DFT results

orthorhombic BaV2O6·H2O (No. 19) | HSE06+D3 | heat of formation -2.28 eV per atom
rocksalt EuTe | HSE06 (remark: in its own antiferromagnetic order) | net magnetization 0.00 μ_B/atom
orthorhombic C2CoLu (No. 38) | vdW-DF2 | net magnetization 0.00 μ_B/atom
scheelite-type INaO4 | LDA | heat of formation -0.87 eV per atom; vs observed: formation enthalpy = -429.3 kJ/mol, or -0.7416 eV/atom (298.15 K)
TeZn | optB88-vdW | incompressibility 45 GPa; vs observed: bulk modulus = 51 GPa (zincblende)
orthorhombic B2Os (No. 59) | SCAN | unit-cell parameter a 2.863 Å | unit cell dimension b 4.660 Å | cell length c 4.062 Å; vs observed: a = 2.873 Å (powder XRD, on the paper's own axes)
layered CoLiO2 | r2SCAN+D3 (remark: without LO-TO splitting) | ω_max(Γ) 616 cm-1; vs observed: highest zone-centre phonon = 595 cm⁻¹ (rhombohedral layered, Raman spectroscopy)
hexagonal close-packed Lu | vdW-DF3-opt2 | longitudinal elastic wave velocity 3.04 km/s | transverse acoustic velocity 1.82 km/s | Debye temperature 198 K; vs observed: longitudinal speed of sound = 2.765 km/s (293 K), transverse speed of sound = 1.574 km/s (293 K), Debye temperature = 185 K (0 K, from elastic constants)
rhombohedral InNaSe2 (No. 166), based on the r2SCAN crystal structure | HSE06 with spin-orbit coupling | computed energy band gap 1.78 eV
wurtz-stannite Cu2MgS4Si | vdW-DF-cx | unit-cell parameter a 7.548 Å | unit cell dimension b 6.379 Å | cell length c 6.165 Å; vs observed: a = 7.563, b = 6.448, c = 6.179 Å (293 K, diffraction, on the paper's own axes)
monoclinic In2Li2Se6Si (No. 9), using the r2SCAN-rVV10 relaxed structure | mBJ | computed energy band gap 2.40 eV; vs observed: band gap = 2.54 eV (powder)
B2 IrLu | r2SCAN | atomic volume 18.6 Å³/atom; vs observed: volume = 18.46 Å³/atom (diffraction)
orthorhombic KO3V (No. 57), crystal structure from r2SCAN with D4 dispersion | r2SCAN (remark: of the electrons alone, at long wavelengths) | optical index n 1.78 | birefringence magnitude 0.125; vs observed: refractive index = 1.901 (at 589 nm, greatest principal value), size of the birefringence = 0.142
hcp Ho | r2SCAN | C33 87.7 GPa | C44 29.3 GPa | C66 28.8 GPa; vs observed: C33 = 79.6 GPa (hexagonal, single crystal, 298 K), C44 = 25.9 GPa (single crystal)
orthorhombic InO4V | RPBE | unit-cell parameter a 5.837 Å | unit cell dimension b 8.833 Å | cell length c 6.822 Å; vs observed: a = 5.733, b = 8.501, c = 6.559 Å (powder XRD, on the paper's own axes)
dhcp La (P63/mmc) | PBE | incompressibility 25 GPa; vs observed: bulk modulus = 24.3 GPa (dhcp)